HSE06@PBE gives HfSiC₂ (R3m) (biaxially strained by +2.25% in the (0001) plane, cell otherwise fixed) a computed smallest direct gap of 2.217 eV.

DFT-PBEsol predicts that FeCo₃ (P4/mmm) (ε_biax = +1% in the (001) plane) has a strain component in the direction normal to (001) of -1.257 %.

DFT-PBE predicts that rock-salt LaAs (Fm-3m) (remark: doubtful) has a density of states within about 0.2 eV of the Fermi energy of 0.099 states/eV per atom.

DFT-PBEsol predicts that Ag₂HN (R3m) has a density of states within about 0.2 eV of the Fermi energy of 0.198 states/eV per atom and a mean Fermi speed of 2.051 10⁵ m/s.

DFT (LDA) gives TaZr₃N₄ (R-3m) a formation enthalpy of -2.23 eV atom⁻¹.

PBE+D3(BJ) predicts that VBrCl (Cm) (-0.5% uniaxial strain along [100]) has a maximum first-shell Br–neighbour separation r_max of 2.592 Å and a mean transverse normal strain of 0.107 %.

PBE+U gives CsVRe₂O₈ (P-3m1) a lattice constant a of 5.870 Å and a unit-cell parameter c of 8.282 Å.

MACE-MPA-0 (machine-learned potential) predicts that Hf₂Ni₃Si₄ (Cmce) (ε_biax = +3% in the (001) plane) has an energy relative to the unstrained structure of 22.49 meV atom⁻¹ and a mean in-plane stress σ_∥ (positive = tensile) of 8.380 GPa.

DFT-PBEsol gives BST 50/50 (Amm2) (-1.5% [001] uniaxial strain) a softest optical mode frequency at q = 0 (negative if unstable) of -126.4 cm^-1, an average high-frequency dielectric constant of 6.366 and a direction-averaged n(0) of 2.523. In experiments on Ba0.5Sr0.5TiO3 (alloy, Pm-3m), the electronic permittivity is 5.37 (298 K, square of refractive index, film deposited at 0% OMR, refractive index squared). In experiments on Ba0.5Sr0.5TiO3 (alloy, perovskite, Pm-3m), the refractive index is 2.19 (film, at 850 nm, average over 800-900 nm, Swanepoel envelope).

revPBE predicts that BaBeTe₂ (R-3m) (remark: doubtful; without LO-TO splitting) has an ω_max(Γ) of 452 cm^-1.

DFT-PBE gives K₃S₂O (P3) (ε_biax = -0.8% in the (0001) plane) a strain component in the direction normal to (0001) of 0.613 %.

DFT-PBEsol gives Fe₂CoAu (P4/mmm) (ε_biax = -4.5% in the (110) plane) a density of states within about 0.2 eV of the Fermi energy of 0.887 states/eV per atom, a mean Fermi speed of 2.918 10⁵ m/s, a degree of spin polarisation around E_F of -62.32 % and a max. atomic spin moment m_s of 2.612 μ_B.

DFT-PBE predicts that Mg₄SSe₂Te (P3m1) has a directionally averaged hole effective mass (harmonic mean) of 0.504 m_0.

DFT-PBE predicts that Ge₃Si₃N₈ (Pm) has an average electron effective mass of 0.36 m_0.

MACE-MPA-0 (machine-learned potential) gives Zn2HgS2Se (P3m1) a polycrystalline shear modulus in the Voigt-Reuss-Hill approximation of 20.55 GPa, a Young's modulus (Voigt–Reuss–Hill average) of 54.72 GPa, a C11 of 81.90 GPa, a C12 of 33.46 GPa, a C13 of 38.01 GPa and a C33 of 110.6 GPa.

DFT-PBE predicts that molybdenum monocarbide (P6₃/mmc) (under 10 GPa) has a density of states within about 0.4 eV of the Fermi energy of 0.347 states/eV per atom.

DFT-PBEsol predicts that GaAl₅As₆ (Pmm2) has a maximum first-shell As–neighbour separation r_max of 2.461 Å.

TPSS predicts that CsRbAgBiCl₆ (F-43m) has a directionally averaged hole effective mass (harmonic mean) of 0.454 m_0.

DFT-PBE gives Mg₅SSe₃Te (Imm2) (remark: doubtful) a directionally averaged hole effective mass (harmonic mean) of 0.714 m_0.

DFT-PBEsol gives zincblende magnesium monosulfide a bulk modulus B_0 of 58 GPa. Measurements on MgS (Fm-3m) find a bulk modulus of 78.9 GPa (powder, high-pressure equation of state).

PET-OMAD-S (machine-learned potential) gives ZrMoO₆ (Pmm2) (remark: without LO-TO splitting) an ω_max(Γ) of 825 cm^-1.

rigid-ion Morse (force field) gives MgZnO₂ (P3m1) (biaxially strained by +2% in the (0001) plane, cell otherwise fixed) an energy relative to the unstrained structure of 8.849 meV atom⁻¹ and a mean in-plane stress σ_∥ (positive = tensile) of 5.708 GPa.

DFT-PBEsol predicts that ScGa₃C₃ (P-6m2) has a density of states within about 0.2 eV of the Fermi energy of 0.565 states/eV per atom.

DFT-PBE predicts that KYS2 (R-3m) (-1.5% biaxial strain in the (0001) plane) has a static dielectric constant κ of 12.0.